DFT results

Crystal & Symmetry & System & Theory & Remark & Net moment [μB/atom] & measured \\
\hline
bcc Fe & Im-3m & (001) surface, 11.3 Å film & DFT-r2SCAN & - & 2.77 & - \\
(110)-oriented B2Fe3Ni surface & Fmm2 & slab thickness = 3.5 Å & DFT (LDA) & - & 0.99 & - \\
RbMnTe2 & I-4m2 & - & DFT-PBEsol & - & 1.00 & - \\
(10-10)-oriented CdMn3Te4 surface & P-3m1 & slab thickness = 11.0 Å & RPBE & not the ground state & 1.62 & - \\
Co2NiCu2 & Immm & (001) surface, 6.2 Å film & DFT (LDA) & - & 0.84 & - \\
MgP2S6Ti & C2 & atomically thin sheet, 2-layer stack & PBE+D3(BJ) & not the ground state & 0.18 & - \\
MoSe3Y & P3m1 & atomically thin sheet, 2-layer stack & DFT (LDA) & - & 0.00 & - \\
Co3Se4 & - & (001) film, about 11 Å thick & DFT (LDA) & doubtful & 0.00 & - \\
(10-10)-oriented NiPd surface & R-3m & slab thickness = 6.1 Å & DFT-PBEsol & - & 0.53 & - \\
(11-20)-oriented ClCs2PTi surface & P-6m2 & slab thickness = 6.4 Å & DFT-PBEsol & - & 0.13 & - \\
Ti2HfVO8 & Pm & - & revTPSS & - & 0.08 & - \\
AgMgTiTl & - & (110) slab, ~10 Å thick, outermost Tl replaced by Pb & DFT-PBE & - & 0.05 & - \\
Co8Sn4Ti3V & Pm-3m & - & WC & doubtful: the smearing may have much effect on the result & 0.55 & - \\
AuCoCuPt & Pmm2 & - & DFT-PBEsol & - & 0.57 & - \\
NiO6PbSrW & F-43m & - & DFT-r2SCAN & - & 0.20 & - \\
CoFe2Ni & P4/mmm & - & PW91 & - & 1.95 & - \\
Fe3NiSi2 & Amm2 & - & DFT-r2SCAN & - & 1.06 & - \\
ordered Hf0.5Ti0.5VO4 & C222 & - & AM05 & - & 0.16 & - \\
(0001)-oriented Co2Fe surface & P-3m1 & slab thickness = 18.2 Å & DFT-PBEsol & - & 1.91 & - \\
ordered EuSe0.25S0.75 & Pm-3m & - & DFT-PBEsol & - & 3.46 & - \\
CuFe3 & Pm-3m & - & DFT-PBE & - & 1.50 & - \\
(110)-oriented B2Co2FeNi surface & Fmm2 & slab thickness = 3.6 Å & DFT-PBEsol & - & 0.87 & - \\
CFeRuTe & Pmn21 & atomically thin sheet, 1L nanosheet & PBE+D3(BJ) & - & 0.39 & - \\
EuS (europium sulphide) & Fm-3m & - & DFT-PBEsol & - & 3.45 & saturation moment per atom = 3.5 μB (powder, SQUID magnetometry) \\
(010)-oriented Nb2O8VW surface & Cmm2 & slab thickness = 10.2 Å & DFT-HSE06 & not the ground state & 0.14 & - \\
B2 CoFe & Pm-3m & - & DFT (LDA) & - & 2.20 & saturation moment per atom = 2.42 μB (ordered alloy) \\
BrClNi & R3m & - & DFT-r2SCAN & - & 0.67 & - \\
INdO & P4/nmm & atomically thin sheet, 1L nanosheet & PBE+D3 & - & 1.00 & - \\
Co (cobalt metal) & - & (001) slab, ~14 Å thick, outermost Co replaced by Fe & LDA (VWN) & - & 1.84 & - \\
Cl6CrTi & R3 & - & DFT (LDA) & - & 0.50 & - \\
CoAgAl2 & P4/mmm & - & vdW-DF-C09 & - & 0.09 & - \\
(11-20)-oriented NiPt surface & R-3m & slab thickness = 4.0 Å & revPBE & - & 0.69 & - \\